Simulation summary

1. LaSbSc (space group #139): DFT (PBEsol) C33 125.9 GPa, C44 24.20 GPa, Voigt-Reuss-Hill Poisson ratio ν_VRH 0.295, polycrystalline longitudinal elastic wave velocity v_l 4.257 km s⁻¹, polycrystalline shear wave velocity 2.294 km s⁻¹, elastic Debye temperature θ_D 252.1 K
2. B4HfY (space group #191): HSE12 C33 434.6 GPa, C44 227.4 GPa, Voigt-Reuss-Hill Poisson ratio ν_VRH 0.111, polycrystalline longitudinal elastic wave velocity v_l 8.054 km s⁻¹, polycrystalline shear wave velocity 5.328 km s⁻¹, elastic Debye temperature θ_D 784.6 K
3. AsPd5Pt (space group #123): DFT (PBEsol) C33 263.9 GPa, C44 66.58 GPa, Voigt-Reuss-Hill Poisson ratio ν_VRH 0.365, polycrystalline longitudinal elastic wave velocity v_l 4.685 km s⁻¹, polycrystalline shear wave velocity 2.159 km s⁻¹, elastic Debye temperature θ_D 291.6 K
4. La2AgCuSi2 (space group P-6m2): DFT (PBEsol) C33 97.43 GPa, C44 47.83 GPa, direction-averaged Drude plasma frequency 2.327 eV, basal-plane Drude plasma energy ħω_p 2.781 eV, bulk resistivity × MFP, directional mean 41.12 10⁻¹⁶ Ω m², resistivity–mean free path product in the basal plane 30.01 10⁻¹⁶ Ω m²
5. Ga2GeTe4 (space group #166): DFT-LDA C33 40.04 GPa, C44 6.83 GPa, Voigt-Reuss-Hill Poisson ratio ν_VRH 0.356, polycrystalline longitudinal elastic wave velocity v_l 2.932 km s⁻¹, polycrystalline shear wave velocity 1.385 km s⁻¹, elastic Debye temperature θ_D 156.7 K
6. Co2NiSn4 (space group #166): DFT (PBEsol) C33 178.7 GPa, C44 82.96 GPa, Voigt-Reuss-Hill Poisson ratio ν_VRH 0.305, polycrystalline longitudinal elastic wave velocity v_l 4.712 km s⁻¹, polycrystalline shear wave velocity 2.497 km s⁻¹, elastic Debye temperature θ_D 318.9 K
7. Mg2Si2Y (space group #123): HSEsol C33 207.6 GPa, C44 34.65 GPa, Voigt-Reuss-Hill Poisson ratio ν_VRH 0.236, polycrystalline longitudinal elastic wave velocity v_l 6.608 km s⁻¹, polycrystalline shear wave velocity 3.886 km s⁻¹, elastic Debye temperature θ_D 474.7 K
8. GaN (space group P42/mnm): DFT (PBEsol) C33 368.9 GPa, C44 85.69 GPa, Voigt-Reuss-Hill Poisson ratio ν_VRH 0.284, Vickers hardness H_V from an empirical formula 13.35 GPa, polycrystalline longitudinal elastic wave velocity v_l 7.086 km s⁻¹, polycrystalline shear wave velocity 3.889 km s⁻¹; vs expt.: GaN (P63mc): Poisson's ratio 0.183 (298 K), transverse speed of sound 4.44 km/s (from the single-crystal elastic constants); GaN (wurtzite, P63mc): microindentation hardness 10.2 GPa, longitudinal speed of sound 8 km/s
9. GeNTi2 (space group #194): DFT (PBEsol) C33 318.1 GPa, C44 134.4 GPa, Voigt-Reuss-Hill Poisson ratio ν_VRH 0.272, polycrystalline longitudinal elastic wave velocity v_l 7.162 km s⁻¹, polycrystalline shear wave velocity 4.005 km s⁻¹, elastic Debye temperature θ_D 572.1 K
10. STe5Ti3 (space group #156): rVV10 C33 36.93 GPa, C44 12.24 GPa, Voigt-Reuss-Hill Poisson ratio ν_VRH 0.262
11. Ir3Ti (space group #194): DFT (PBEsol) C33 609.4 GPa, C44 143.8 GPa, Voigt-Reuss-Hill Poisson ratio ν_VRH 0.270, polycrystalline longitudinal elastic wave velocity v_l 5.482 km s⁻¹, polycrystalline shear wave velocity 3.077 km s⁻¹, elastic Debye temperature θ_D 421.8 K
12. Ba3GaO5 (space group I4/mcm): DFT (PBEsol) C33 132.2 GPa, C44 41.34 GPa, Voigt-Reuss-Hill Poisson ratio ν_VRH 0.309, polycrystalline longitudinal elastic wave velocity v_l 4.404 km s⁻¹, polycrystalline shear wave velocity 2.316 km s⁻¹, elastic Debye temperature θ_D 301.9 K
13. AlAu2Pd2 (space group #139): DFT (PBEsol) C33 194.0 GPa, C44 69.13 GPa, direction-averaged Drude plasma frequency 6.483 eV, basal-plane Drude plasma energy ħω_p 6.425 eV, c-axis unscreened plasma energy 6.599 eV, bulk resistivity × MFP, directional mean 11.22 10⁻¹⁶ Ω m²
14. La3SSb2 (space group #164): DFT (PBEsol) C33 90.38 GPa, C44 55.88 GPa, direction-averaged Drude plasma frequency 2.833 eV, basal-plane Drude plasma energy ħω_p 3.056 eV, c-axis unscreened plasma energy 2.325 eV, bulk resistivity × MFP, directional mean 31.34 10⁻¹⁶ Ω m²
15. HfS5SeTi2 (space group #156): rVV10 C33 46.05 GPa, C44 11.29 GPa, Voigt-Reuss-Hill Poisson ratio ν_VRH 0.238
16. NSc2 (space group #166): rVV10 C33 198.5 GPa, C44 22.92 GPa, Voigt-Reuss-Hill Poisson ratio ν_VRH 0.296, polycrystalline longitudinal elastic wave velocity v_l 6.833 km s⁻¹, polycrystalline shear wave velocity 3.681 km s⁻¹, elastic Debye temperature θ_D 483.6 K
17. Al2In4N3Sb3 (space group #156): DFT (PBEsol) C33 126.4 GPa, C44 16.10 GPa, Voigt-Reuss-Hill Poisson ratio ν_VRH 0.380, polycrystalline longitudinal elastic wave velocity v_l 3.967 km s⁻¹, polycrystalline shear wave velocity 1.748 km s⁻¹, elastic Debye temperature θ_D 209.1 K
18. chalcopyrite AgInTe2: r2SCAN meta-GGA C33 53.30 GPa, C44 20.12 GPa, Voigt-Reuss-Hill Poisson ratio ν_VRH 0.353, polycrystalline longitudinal elastic wave velocity v_l 3.290 km s⁻¹, polycrystalline shear wave velocity 1.567 km s⁻¹, elastic Debye temperature θ_D 161.9 K; vs expt.: longitudinal speed of sound 3.159 km/s (diamond-like, ceramic, ultrasonic resonance interference), transverse speed of sound 1.504 km/s (polycrystal, 295 K, ultrasonic pulse-echo), Debye temperature 156 K (calorimetric, low-temperature heat capacity)
19. CS3Y4 (space group #139): DFT (PBEsol) C33 238.3 GPa, C44 49.66 GPa, Voigt-Reuss-Hill Poisson ratio ν_VRH 0.228, polycrystalline longitudinal elastic wave velocity v_l 6.341 km s⁻¹, polycrystalline shear wave velocity 3.765 km s⁻¹, elastic Debye temperature θ_D 461.6 K
20. As2Pb2STe4 (space group #160): rVV10 C33 43.86 GPa, C44 5.73 GPa, Voigt-Reuss-Hill Poisson ratio ν_VRH 0.359, polycrystalline longitudinal elastic wave velocity v_l 2.759 km s⁻¹, polycrystalline shear wave velocity 1.293 km s⁻¹, elastic Debye temperature θ_D 137.6 K
21. AsBNb2 (space group #194): DFT (PBEsol) C33 368.7 GPa, C44 199.7 GPa, Voigt-Reuss-Hill Poisson ratio ν_VRH 0.234, polycrystalline longitudinal elastic wave velocity v_l 7.010 km s⁻¹, polycrystalline shear wave velocity 4.129 km s⁻¹, elastic Debye temperature θ_D 558.1 K
22. CdCs2O2 (space group #139): DFT (PBEsol) C33 57.44 GPa, C44 7.11 GPa, Voigt-Reuss-Hill Poisson ratio ν_VRH 0.338, polycrystalline longitudinal elastic wave velocity v_l 2.713 km s⁻¹, polycrystalline shear wave velocity 1.341 km s⁻¹, elastic Debye temperature θ_D 148.2 K
23. AuPdSn4 (space group #123): DFT (PBEsol) C33 106.7 GPa, C44 4.40 GPa, direction-averaged Drude plasma frequency 6.747 eV, basal-plane Drude plasma energy ħω_p 6.686 eV, c-axis unscreened plasma energy 6.869 eV, bulk resistivity × MFP, directional mean 10.91 10⁻¹⁶ Ω m²
24. ordered Mg0.5Cd0.5S0.5Te0.5 (space group #160): r2SCAN meta-GGA C33 80.14 GPa, C44 13.20 GPa, Voigt-Reuss-Hill Poisson ratio ν_VRH 0.341, polycrystalline longitudinal elastic wave velocity v_l 3.990 km s⁻¹, polycrystalline shear wave velocity 1.961 km s⁻¹, elastic Debye temperature θ_D 213.9 K